Computed values

According to DFT-PBEsol, Te substituting for Sb in Ga4PAs2Sb (space group R3m) (1 in 4) has a lattice constant a of 4.064 Å, a lattice constant c of 39.72 Å, a mean distance from the doped site to its 4 nearest neighbours of 2.684 Å and a change in volume per atom of 1.002 %.
According to SevenNet-0 (machine-learned potential), monoclinic Rh1 Ru1 (0 0 1) (space group #12) (16.5 Å film) has a surface energy of 2.20 J/m2.
According to DFT-r2SCAN, a neutral vacancy on the scandium sublattice (site 1 of 3) in monoclinic N6 Sc5 Y1 (space group #10) (24-atom cell) (remark: doubtful: the moment doesn't fit the electron count, so bands are partly filled on this k-mesh) has a net spin moment of the cell of 1.734 μB and a largest spin moment on one atom of 0.178 μB.
According to r²SCAN+rVV10, WMoO6 (space group Pmc21) has a volume of 12.3 Å³/atom.
At the PET-OMAD-S (machine-learned potential) level, tetragonal Cr1 O6 Re1 (space group #123) shows a volume of 12.4 Å³/atom.
According to DFT-PBE, a film with its surfaces parallel to the (100) planes of Mn1 P1 (about 8 Å thick, with Te for the outermost P) has a density of states within about 0.2 eV of the Fermi level of 0.735 states/eV per atom, a spin polarisation near the Fermi level of -42.92 % and a largest spin moment on one atom of 2.462 μB.
At the DFT-r2SCAN level, a boron substitutional on carbon in Hf₂InC MAX phase (space group #194) (12.5% B) shows a lattice constant a of 3.320 Å, a lattice constant c of 14.82 Å, a mean distance from the doped site to its 6 nearest neighbours of 2.302 Å and a change in volume per atom of 0.920 %.
At the PBE0@PBE level, rhombohedral Al1 Ga1 N2 (112̄0) (space group #160) (9.4 Å film) shows a theoretical band gap of 4.04 eV.
According to DFT-PBEsol, K4Se3S3 (space group P1) (remark: doubtful) has a static permittivity of 8.7.
According to rev-vdW-DF2, a 2D sheet of rhombohedral Cu1 Ga1 O2 (space group #160) (1 layer) has an energy of formation of -1.23 eV/atom.
According to revPBE, a film with its surfaces parallel to the (001) planes of B1 Mn1 (about 8 Å thick) has a density of states within about 0.2 eV of the Fermi level of 0.676 states/eV per atom, a spin polarisation near the Fermi level of 23.35 % and a largest spin moment on one atom of 2.617 μB.
According to DFT-PBE, zinc-blende AlP (1 1 0) (space group #216) (9.7 Å film) has an electron affinity of 4.66 eV.
According to DFT-PBEsol, a film with its surfaces parallel to the (110) planes of In1 P1 (about 8 Å thick) has an ionization energy of 5.22 eV.
At the GW (G0W0@PBE) level, Be2SeS (space group P-4m2) shows a theoretical band gap of 3.67 eV.
At the DFT (LDA) level, Si substituting for Al in TlAlF4 (space group I4/mcm) (1 in 4) (remark: doubtful) shows a net spin moment of the cell of 0.001 μB and a largest spin moment on one atom of 0.000 μB.
At the r²SCAN+D3(BJ) level, a 2D sheet of rhombohedral As1 I6 Sb1 (space group #146) (1 layer) shows an energy of formation of -0.49 eV/atom.
According to HSE06@PBE, a 2D sheet of orthorhombic Se1 Te1 W1 (space group #62) (1 layer) has a theoretical smallest direct gap of 1.834 eV.
According to DFT-PBE, a neutral Ta-on-As antisite in TaSiAs (space group P4/nmm) (24-atom cell) has a density of states within about 0.4 eV of the Fermi level of 0.318 states/eV per atom.
According to DFT-PBE, monoclinic Co1 Cr1 Si2 (1 0 0) (space group #4) (13.7 Å film) has a work function of 4.72 eV.
At the PET-MAD-S 1.6 (machine-learned potential) level, a neutral Pt-on-Au antisite (next to 4 Au and 8 Pt) in Pt5Au3 (space group I4/mmm) (32-atom cell, Au-rich) shows a defect formation energy of -0.16 eV.
At the DFT (LDA) level, monoclinic Co3 Ni1 Si2 (0 1 0) (space group #11) (7.3 Å film) shows a work function of 5.19 eV.
At the DFT-r2SCAN level, a neutral tellurium-on-selenium antisite in trigonal Se1 Te2 Zn3 (space group #156) (24-atom cell, from the pure elements) shows a defect formation energy of 0.44 eV.
According to DFT-PBE, a manganese substitutional on nickel in hexagonal Ni1 Ru3 (space group #187) (under +1% of biaxial strain in the (0001) plane, 1 in 9) has a lattice constant a of 2.724 Å, a lattice constant c of 8.356 Å, a mean distance from the doped site to its 12 nearest neighbours of 2.667 Å and a change in volume per atom of 0.264 %.
According to DFT-PBEsol, monoclinic Cu1 Mg1 S2 (space group #12) has an energy of formation of -0.73 eV/atom.
According to DFT-PBEsol, rhombohedral Ir1 Pd1 (112̄0) (space group #166) (8.2 Å film) has a surface energy of 2.57 J/m2.
At the HSE06+D3(BJ) level, monoclinic Cd1 S1 Se2 Zn2 (0 1 0) (space group #8) (4.1 Å film) shows a theoretical smallest direct gap of 3.293 eV.
According to DFT (LDA), Si substituting for As (5-fold site) in HfZrAs3Se (space group Cmm2) (under +3% of biaxial strain in the (110) plane (on the ordered crystal's own axes), 1 in 12) has a lattice constant a of 5.190 Å, a lattice constant b of 5.436 Å, a lattice constant c of 8.144 Å, a mean distance from the doped site to its 5 nearest neighbours of 2.830 Å and a change in volume per atom of -0.215 %.
At the DFT (LDA) level, a neutral Mg vacancy (site 1 of 2) in Mg4ZnO5 (space group R-3m) (40-atom cell) shows a net spin moment of the cell of 0.000 μB and a largest spin moment on one atom of 0.000 μB.
According to DFT-PBE, hexagonal LaCl₃ (101̄0) (space group #176) (13.2 Å film) has a theoretical band gap of 3.80 eV. Measurements on bulk LaCl3 (P63/m) find a band gap of 7.0 eV.
According to BLYP, rhombohedral C1 Ge1 Si1 Sn1 (112̄0) (space group #160) (5.6 Å film) has a work function of 4.50 eV.
At the DFT-PBEsol level, rhombohedral B1 In1 P2 (112̄0) (space group #160) (3.6 Å film) shows a surface energy of 0.25 J/m2.
At the DFT-PBE level, monoclinic Ga2 Sc1 Si2 Ta1 (1 0 0) (space group #5) (8.9 Å film) shows a surface energy of 1.07 J/m2.